Simulation summary

ordered ZnSnAs$_{1.5}$P$_{0.5}$ [C2, #5]; HSE; calculated VBM–CBM gap: 0.97 eV
HgBeSe$_{2}$ [I-42d, #122]; HSE; calculated VBM–CBM gap: 1.90 eV
V$_{2}$GeC MAX phase; r²SCAN; calculated VBM–CBM gap: 0.00 eV; vs measured: band gap = 0 eV (MAX phase, a metal, no gap)
Ag$_{3}$Al$_{5}$ [R3m, #160]; r²SCAN; calculated VBM–CBM gap: 0.00 eV
ScAsS [P2$_{1}$/m, #11]; HSE; calculated VBM–CBM gap: 0.00 eV
MgTiIn2 [P4/mmm]; GGA-PBEsol; calculated VBM–CBM gap: 0.00 eV
HfSnO$_{4}$ [P2/c, #13]; r²SCAN; calculated VBM–CBM gap: 4.15 eV
CuGaSnSe$_{4}$ [I-4, #82]; HSE; calculated VBM–CBM gap: 1.42 eV; vs measured: CuGaSnSe4 (tetragonal): band gap = 1.42 eV
V$_{5}$Te$_{8}$ [C2/m, #12]; r²SCAN+rVV10; calculated VBM–CBM gap: 0.00 eV
ordered Hf$_{0.5}$Zr$_{0.5}$S$_{3}$ [Pm, #6]; r²SCAN+D4; calculated VBM–CBM gap: 1.44 eV
ilmenite-type zinc tin trioxide; HSE; calculated VBM–CBM gap: 3.36 eV; vs measured: optical gap = 3.7 eV (at an unstated temperature, by optical absorption)
pyrochlore lutetium dititanate; r²SCANh; calculated VBM–CBM gap: 4.05 eV
La$_{2}$Bi$_{4}$O$_{9}$ [C2, #5]; G0W0 with spin-orbit coupling; calculated VBM–CBM gap: 2.77 eV
Sr3Lu4O9 [R32]; HSE; calculated VBM–CBM gap: 4.73 eV
Ba3CeSe7 [Imm2]; r²SCAN+rVV10; calculated VBM–CBM gap: 1.04 eV
CuBe$_{2}$GaTe$_{4}$ [I-42m, #121]; r²SCANh; calculated VBM–CBM gap: 1.63 eV
ordered Hg$_{0.25}$Cd$_{0.75}$Te [P-43m, #215]; r²SCAN; calculated VBM–CBM gap: 0.69 eV; vs measured: Hg0.25Cd0.75Te (alloy, F-43m): optical gap = 1.03 eV (film, electrodeposited, annealed at 300 C, optical absorption)
Mg$_{2}$ZnP$_{2}$ [P3m1, #156]; QSGW; calculated VBM–CBM gap: 2.16 eV
ScTe$_{5}$ [Cmcm, #63]; HSE; calculated VBM–CBM gap: 0.00 eV
LiCaAs [Pnma]; HSE; calculated VBM–CBM gap: 1.82 eV
Sr$_{3}$Al$_{2}$Ge$_{4}$ [C2/m, #12]; r²SCAN; calculated VBM–CBM gap: 0.00 eV
BiSbO5 [P212121]; HSE; calculated VBM–CBM gap: 1.87 eV
Ca$_{3}$PdSi$_{3}$ [Cmcm, #63]; r²SCAN; calculated VBM–CBM gap: 0.00 eV
SnS2O6F2 [P21/c]; HSE; calculated VBM–CBM gap: 5.62 eV